HSE06 run on tetragonal Nb3C2 (P4/mbm) finished: calculated band gap = 0.00 eV
PET-OMat-S (machine-learned potential) run on Ti3RuCoCu (I4/mmm), -0.75% biaxial strain in the (001) plane finished: volume = 14.1 Å³ per atom
HSE06 run on hexagonal Pd2Ge (P-62m) finished: density of states within about 0.2 eV of the Fermi level = 0.169 states/eV per atom
PBEsol run on tetragonal AgLiIn2Te4 (I-4) finished: volume = 32.7 Å³ per atom
PBEsol run on tetragonal BaPr2Sc2O7 (I4/mmm) finished: formation energy = -3.41 eV per atom
PET-OMat-S (machine-learned potential) run on cubic MgNbRh2 (Fm-3m) finished: volume = 15.7 Å³ per atom
r2SCAN run on tetragonal La5KS8 (I-4) finished: formation energy = -2.44 eV per atom
r2SCAN run on hexagonal CaPdP (P6_3/mmc), under biaxial strain of -1% in the (10-10) plane finished: calculated band gap = 0.00 eV
r2SCAN run on monoclinic Na2PbZn2S4 (C2/m) finished: hole mass (harmonic mean over directions) = 0.676 m_e
EAM (force field) run on tetragonal Fe2NiPd (P4/mmm) finished: elastic constant C44 = 77.60 GPa, Poisson's ratio (Hill average) = 0.356, longitudinal speed of sound in a polycrystal = 4.770 km/s, transverse speed of sound in a polycrystal = 2.253 km/s, elastic Debye temperature = 325.6 K
r2SCAN run on rhombohedral SnSi7C2Ge6 (R3m), under biaxial strain of +0.8% in the (0001) plane finished: volume = 19.5 Å³ per atom
MACE-MPA-0 (machine-learned potential) run on tetragonal Ba2Au4Zn3Ga (P-4m2) finished: lowest optical phonon at the zone centre (negative if imaginary) = 26.84 cm⁻¹
PBEsol run on Pb2CdTe3 (I4/mmm) finished: volume = 31.4 Å³ per atom
HSE06 run on rhombohedral BiVCl6 (R-3) finished: magnetic moment = 0.25 μB per atom
PBEsol run on V3Mo2 (R-3m), -1.5% uniaxial strain along [11-20] finished: volume = 13.8 Å³ per atom
PBEsol run on trigonal RuCoPbO6 (P312), -1.5% uniaxial deformation along [0001] finished: calculated band gap = 0.00 eV
LDA run on TiReS3Se (R3m) finished: density of states within about 0.2 eV of the Fermi level = 0.791 states/eV per atom, largest spin moment on one atom = 0.001 μB
PBEsol run on MnFe3Ga4 (R3) finished: density = 8.209 g/cm³, mean distance to the nearest neighbour = 2.394 Å, lattice constant a = 6.604 Å, lattice constant c = 8.056 Å, mean distance from the Ga site to its 13 nearest neighbours = 2.677 Å
r2SCAN+rVV10 run on monoclinic SnGe7Se4Te4 (Pm) finished: electron effective mass = 0.25 electron masses
r2SCAN run on monoclinic Pd8SbP2 (C2/m), under biaxial strain of -0.75% in the (100) plane finished: density of states within about 0.4 eV of the Fermi level = 0.357 states/eV per atom, energy relative to the unstrained cell = 1.345 meV/atom, mean in-plane stress, positive in tension = -1.947 GPa
evGW0@r2SCAN run on cubic sodium metaniobate (NaNbO3) (Pm-3m) finished: calculated smallest direct gap = 3.934 eV; vs measured: NaNbO3 (Pbcm): smallest direct gap = 4.45 eV (295 K, spectroscopic ellipsometry)
rev-vdW-DF2 run on GeSb2S4 (R3m), -0.8% biaxial strain in the (0001) plane finished: strain normal to the (0001) plane = 0.950 %
rVV10 run on C13H16Ru (P212121), at 2 GPa finished: electron effective mass = 3.47 electron masses
MACE-MPA-0 (machine-learned potential) run on tetragonal LaV2Si2C (P4/mmm) finished: lowest optical phonon at the zone centre (negative if imaginary) = 110.7 cm⁻¹
mBEEF run on rhombohedral In4AlP4As (R3m), under biaxial strain of +1% in the (11-20) plane finished: calculated band gap = 0.86 eV
LDA run on orthorhombic silver aluminum ditelluride (AgAlTe2) (Amm2) (remark: doubtful: it includes the strain energy of another functional's geometry) finished: formation energy = -0.18 eV per atom
PBEsol run on V2MoO8 (C2/m) finished: calculated band gap = 0.00 eV
MS0 run on rhombohedral Sc8AsP3S4 (R-3m) (remark: doubtful: it includes the strain energy of another functional's geometry) finished: formation energy = -1.82 eV per atom
r2SCAN+D3(BJ) run on trigonal bismuth monosulfide (BiS) (P-3m1), shear strain of +1.2% between the [1-100] and [0001] directions (remark: doubtful) finished: density of states within about 0.4 eV of the Fermi level = 0.136 states/eV per atom
PBE0 run on trigonal Zn8S5Se2Te (P3m1) finished: calculated band gap = 1.86 eV
PBEsol run on orthorhombic FeIr2 (Fmmm) finished: density of states within about 0.4 eV of the Fermi level = 1.145 states/eV per atom, largest spin moment on one atom = 2.026 μB, orbital moment of the most magnetic element = 0.070 μB
rigid-ion Morse (force field) run on orthorhombic CaZnO2 (Pmmn), under biaxial strain of +1.2% in the (001) plane finished: energy relative to the unstrained cell = 2.646 meV/atom, mean in-plane stress, positive in tension = 3.022 GPa